DFT results

At the r2SCAN+DMFT at 600 K with a fixed double counting, paramagnetic level, NbMoMn4AlSn [P4/mmm] (double counting: fixed, bands: r2scan, kelvin: 600) shows a paramagnetic DMFT band gap of 0.0 eV, a largest PM-state long-lived site magnetic moment along one axis calculated with DMFT of 0.83 μB and a maximum DMFT instantaneous local moment √⟨m_z²⟩ of 2.14 μB. According to PBEsol+DMFT at 600 K with a fixed double counting, paramagnetic, trigonal NbFe2C2 [P-3m1] (double counting: fixed, bands: pbesol, kelvin: 600) has a paramagnetic DMFT band gap of 0.0 eV, a DMFT mass enhancement of 1.66, a DMFT electronic specific heat coefficient per formula unit of 21.7 mJ/(mol K²), a largest PM-state long-lived site magnetic moment along one axis calculated with DMFT of 0.58 μB and a maximum DMFT instantaneous local moment √⟨m_z²⟩ of 1.85 μB. According to r2SCAN+DMFT at 600 K with a fixed double counting, paramagnetic, monoclinic V11Mn8Al5 [C2/m] (double counting: fixed, bands: r2scan, kelvin: 600) has a paramagnetic DMFT band gap of 0.0 eV, a DMFT mass enhancement of 1.43, a DMFT electronic specific heat coefficient per formula unit of 87.4 mJ/(mol K²), a largest PM-state long-lived site magnetic moment along one axis calculated with DMFT of 0.49 μB and a maximum DMFT instantaneous local moment √⟨m_z²⟩ of 1.97 μB. At the PBEsol+DMFT at 600 K, paramagnetic level, tetragonal FeNb15O11 [P4/mmm] (double counting: following, bands: pbesol, kelvin: 600) shows a paramagnetic DMFT band gap of 0.0 eV, a DMFT mass enhancement of 1.34, a DMFT electronic specific heat coefficient per formula unit of 47.2 mJ/(mol K²), a local magnetic moment at long times in dynamical mean-field theory of 0.79 μB and an instantaneous local moment from dynamical mean-field theory of 1.87 μB. At the r2SCAN+DMFT at 600 K with a fixed double counting, paramagnetic level, Nb3Te [Pm-3n] shows a paramagnetic DMFT band gap of 0.0 eV, a DMFT mass enhancement of 1.08, a DMFT electronic specific heat coefficient per formula unit of 5.5 mJ/(mol K²), a maximum DMFT instantaneous local moment √⟨m_z²⟩ of 1.72 μB and a largest PM-state long-lived site magnetic moment along one axis calculated with DMFT of 0.10 μB. As measured, it has a band gap of 0 eV (A15, a metal, no gap). At the r2SCAN+DMFT at 600 K with a fixed double counting, paramagnetic level, monoclinic CoPd5Si2 [P21/m] (double counting: fixed, bands: r2scan, kelvin: 600) shows a paramagnetic DMFT band gap of 0.0 eV, a largest PM-state long-lived site magnetic moment along one axis calculated with DMFT of 0.87 μB and a maximum DMFT instantaneous local moment √⟨m_z²⟩ of 1.54 μB. At the PBEsol+DMFT at 600 K with a fixed double counting, paramagnetic level, AgVF5 [C2/c] (double counting: fixed, bands: pbesol, kelvin: 600) shows a paramagnetic DMFT band gap of 0.0 eV, a largest PM-state long-lived site magnetic moment along one axis calculated with DMFT of 1.85 μB and a maximum DMFT instantaneous local moment √⟨m_z²⟩ of 2.04 μB. At the PBEsol+DMFT at 600 K with a fixed double counting, paramagnetic level, Fe2AlSi [P21] (double counting: fixed, bands: pbesol, kelvin: 600) shows a paramagnetic DMFT band gap of 0.0 eV, a DMFT mass enhancement of 1.85, a DMFT electronic specific heat coefficient per formula unit of 25.4 mJ/(mol K²), a largest PM-state long-lived site magnetic moment along one axis calculated with DMFT of 0.65 μB and a maximum DMFT instantaneous local moment √⟨m_z²⟩ of 1.77 μB. At the PBEsol+DMFT at 600 K, paramagnetic level, hexagonal Mg4Ti3VN8 [P63/mmc] (double counting: following, bands: pbesol, kelvin: 600) shows a paramagnetic DMFT band gap of 0.0 eV, a DMFT mass enhancement of 1.67, a DMFT electronic specific heat coefficient per formula unit of 15.7 mJ/(mol K²), a largest PM-state long-lived site magnetic moment along one axis calculated with DMFT of 0.52 μB and a maximum DMFT instantaneous local moment √⟨m_z²⟩ of 1.71 μB. According to r2SCAN+DMFT at 600 K with a fixed double counting, paramagnetic, tetragonal Fe2Rh3Si [P4/mmm] (double counting: fixed, bands: r2scan, kelvin: 600) has a paramagnetic DMFT band gap of 0.0 eV, a largest PM-state long-lived site magnetic moment along one axis calculated with DMFT of 2.70 μB and a maximum DMFT instantaneous local moment √⟨m_z²⟩ of 2.90 μB. At the r2SCAN+DMFT at 600 K with U = 6.8 eV and a fixed double counting, paramagnetic level, Fe4Al2GeSi [P1] (u: 6.8, double counting: fixed, bands: r2scan, kelvin: 600) shows a paramagnetic DMFT band gap of 0.0 eV. At the r2SCAN+DMFT at 600 K with a fixed double counting, paramagnetic level, rhombohedral Ti4Mn4Al [R-3] (double counting: fixed, bands: r2scan, kelvin: 600) shows a paramagnetic DMFT band gap of 0.0 eV, a DMFT mass enhancement of 1.39, a largest PM-state long-lived site magnetic moment along one axis calculated with DMFT of 0.52 μB and a maximum DMFT instantaneous local moment √⟨m_z²⟩ of 1.89 μB. At the r2SCAN+DMFT at 600 K with a fixed double counting, paramagnetic level, hexagonal MnGe [P63/mmc] shows a paramagnetic DMFT band gap of 0.0 eV, an instantaneous local moment from dynamical mean-field theory of 3.14 μB and a local magnetic moment at long times in dynamical mean-field theory of 2.85 μB. Experimentally, MnGe (P213) has a band gap of 0 eV (a metal, no gap). At the PBEsol+DMFT at 600 K with a fixed double counting, paramagnetic level, tetragonal Ca5Ni16H19 [P4/mmm] (double counting: fixed, bands: pbesol, kelvin: 600) shows a paramagnetic DMFT band gap of 0.0 eV, a DMFT mass enhancement of 1.80, a DMFT electronic specific heat coefficient per formula unit of 103.1 mJ/(mol K²), a largest PM-state long-lived site magnetic moment along one axis calculated with DMFT of 0.30 μB and a maximum DMFT instantaneous local moment √⟨m_z²⟩ of 1.01 μB. At the r2SCAN+DMFT at 600 K with U = 4 eV, paramagnetic level, orthorhombic AlVBO4 [Pnma] (u: 4.0, double counting: following, bands: r2scan, kelvin: 600) shows a paramagnetic DMFT band gap of 3.7 eV, a largest PM-state long-lived site magnetic moment along one axis calculated with DMFT of 2.95 μB and a maximum DMFT instantaneous local moment √⟨m_z²⟩ of 3.02 μB. According to PBEsol+DMFT at 600 K with a fixed double counting, paramagnetic, hexagonal V3SiC2 [P63/mmc] has a paramagnetic DMFT band gap of 0.0 eV, a DMFT mass enhancement of 1.22, a DMFT electronic specific heat coefficient per formula unit of 12.9 mJ/(mol K²), a maximum DMFT instantaneous local moment √⟨m_z²⟩ of 1.78 μB and a largest PM-state long-lived site magnetic moment along one axis calculated with DMFT of 0.22 μB. According to PBEsol+DMFT at 600 K with a fixed double counting, paramagnetic, Sr2CoRh [R3m] (double counting: fixed, bands: pbesol, kelvin: 600) has a paramagnetic DMFT band gap of 0.0 eV, a DMFT mass enhancement of 2.51, a DMFT electronic specific heat coefficient per formula unit of 45.0 mJ/(mol K²), a largest PM-state long-lived site magnetic moment along one axis calculated with DMFT of 1.17 μB and a maximum DMFT instantaneous local moment √⟨m_z²⟩ of 1.69 μB. At the r2SCAN+DMFT at 600 K with a fixed double counting, paramagnetic level, monoclinic Y3FeNi [C2/m] (double counting: fixed, bands: r2scan, kelvin: 600) shows a paramagnetic DMFT band gap of 0.0 eV, a largest PM-state long-lived site magnetic moment along one axis calculated with DMFT of 1.01 μB and a maximum DMFT instantaneous local moment √⟨m_z²⟩ of 2.02 μB. According to PBEsol+DMFT at 600 K with U = 7.4 eV, J = 0.92 eV and a fixed double counting, paramagnetic, cubic Fe4GaAl3 [Im-3m] (u: 7.4, j: 0.92, double counting: fixed, bands: pbesol, kelvin: 600) has a paramagnetic DMFT band gap of 0.0 eV, a DMFT mass enhancement of 1.91, a DMFT electronic specific heat coefficient per formula unit of 51.7 mJ/(mol K²), a largest PM-state long-lived site magnetic moment along one axis calculated with DMFT of 0.70 μB and a maximum DMFT instantaneous local moment √⟨m_z²⟩ of 1.81 μB. According to r2SCAN+DMFT at 600 K with a fixed double counting, paramagnetic, rhombohedral Ni8Ga7Ge [R3] (double counting: fixed, bands: r2scan, kelvin: 600) has a paramagnetic DMFT band gap of 0.0 eV, a DMFT mass enhancement of 1.21, a DMFT electronic specific heat coefficient per formula unit of 8.8 mJ/(mol K²), a largest PM-state long-lived site magnetic moment along one axis calculated with DMFT of 0.04 μB and a maximum DMFT instantaneous local moment √⟨m_z²⟩ of 0.98 μB. At the PBEsol+DMFT at 600 K with a fixed double counting, paramagnetic level, C14 TaMn2 shows a paramagnetic DMFT band gap of 0.0 eV, a DMFT mass enhancement of 1.95, a DMFT electronic specific heat coefficient per formula unit of 29.8 mJ/(mol K²), a maximum DMFT instantaneous local moment √⟨m_z²⟩ of 2.32 μB and a local magnetic moment at long times in dynamical mean-field theory of 1.10 μB. At the PBEsol+DMFT at 600 K with a fixed double counting, paramagnetic level, hexagonal Ti6Cr6SnGe5 [P-6] shows a paramagnetic DMFT band gap of 0.0 eV, an instantaneous local moment from dynamical mean-field theory of 2.86 μB and a local magnetic moment at long times in dynamical mean-field theory of 2.12 μB. According to r2SCAN+DMFT at 600 K with a fixed double counting, paramagnetic, Ni5N [I4/m] (double counting: fixed, bands: r2scan, kelvin: 600) has a paramagnetic DMFT band gap of 0.0 eV, a largest PM-state long-lived site magnetic moment along one axis calculated with DMFT of 0.10 μB and a maximum DMFT instantaneous local moment √⟨m_z²⟩ of 1.04 μB. At the r2SCAN+DMFT at 600 K with a fixed double counting, paramagnetic level, ScTi2VRu8Ge3As [P4/mmm] (double counting: fixed, bands: r2scan, kelvin: 600) shows a paramagnetic DMFT band gap of 0.0 eV, a largest PM-state long-lived site magnetic moment along one axis calculated with DMFT of 1.00 μB and a maximum DMFT instantaneous local moment √⟨m_z²⟩ of 1.93 μB.